DFT results

As<sub>6</sub>BIn<sub>5</sub> (Pm) / r²SCAN / cell parameter a 7.246 Å / lattice constant b 4.170 Å / lattice constant c 10.23 Å / ρ<sub>calc</sub> 5.557 g/cm3 / mean nearest-neighbor separation 2.453 Å / conventional unit cell angle β 90.56 °
ordered In<sub>0.5</sub>Al<sub>0.5</sub>BSb<sub>2</sub> (I-42m) / MACE-MPA-0 (machine-learned potential) (remark: doubtful: it relaxed to a cell whose proportions differ from the given one's by over 8%; without LO-TO splitting) / highest-frequency Γ mode without LO–TO splitting 427 1/cm
ordered CoGa<sub>0.75</sub>Al<sub>0.25</sub> (R-3m), P = 3 GPa / HSE / mean atomic volume 11 Å^3/atom
C<sub>4</sub>H<sub>10</sub>O (P1), P = 1.5 GPa / vdW-DF3-opt1 / mean atomic volume 7 Å^3/atom [experiment: C4H10O (P1) at ambient pressure: volume 7.99 Å³/atom (110 K, diffraction)]
orthorhombic tridymite (SiO2) (C2221), +5.4% shear strain between [001] and [100] / GLLB-SC / effective mass of electrons 0.60 m_e [experiment: SiO2 (amorphous): electron mass 0.5 m_e (film, tunnelling effective mass, thermally grown thin oxide, Fowler-Nordheim tunnelling)]
Ga<sub>4</sub>Ni<sub>3</sub>PdPt<sub>4</sub> (Cm), fixed Ni<sub>3</sub>PdPt<sub>4</sub>Sn<sub>4</sub> cell / SOGGA / density of states N(E) averaged over approximately E<sub>F</sub> ± 0.4 eV 0.773 states/eV per atom
ordered In<sub>0.25</sub>Ga<sub>0.25</sub>Al<sub>0.5</sub>N (C2/m) / GGA-PBEsol / theoretical minimum direct energy gap 2.098 eV
F<sub>6</sub>Rb<sub>3</sub>Sb (R3) / GGA-PBEsol / mean atomic volume 21 Å^3/atom
BrILu (P2<sub>1</sub>/m) / rVV10 / density of states N(E) averaged over approximately E<sub>F</sub> ± 0.2 eV 0.666 states/eV per atom
Li<sub>2</sub>PdSr (Cmcm) / DFT-LDA (remark: doubtful: it includes the strain energy of another functional's geometry) / enthalpy of formation -0.3 eV atom⁻¹
Co<sub>4</sub>Ni<sub>3</sub>Ru (C2/m) / GGA-PBEsol / enthalpy of formation 0.1 eV atom⁻¹
HfRhIn5 (P4/mmm) / DFT-LDA / density of states N(E) averaged over approximately E<sub>F</sub> ± 0.2 eV 0.409 states/eV per atom
Pb2NbIrO6 (P4/mmm), P4/mmm order with 33% unlike pairs / r²SCAN / density of states N(E) averaged over approximately E<sub>F</sub> ± 0.4 eV 0.198 states/eV per atom / energy per atom referenced to the Fm-3m atomic arrangement 57.22 meV atom⁻¹
FeHf<sub>2</sub>In (P4/mmm) / r²SCAN / bulk modulus B 126 GPa
CGe<sub>7</sub>Si<sub>2</sub> (R3m), P = 6 GPa / r²SCAN / density of states N(E) averaged over approximately E<sub>F</sub> ± 0.2 eV 0.077 states/eV per atom
Ce2Zn17 (R-3m) / LDA (VWN) / density of states N(E) averaged over approximately E<sub>F</sub> ± 0.4 eV 1.061 states/eV per atom / degree of spin polarisation around E<sub>F</sub> 44.63 % / maximum spin magnetic moment on a single atom 0.603 Bohr magnetons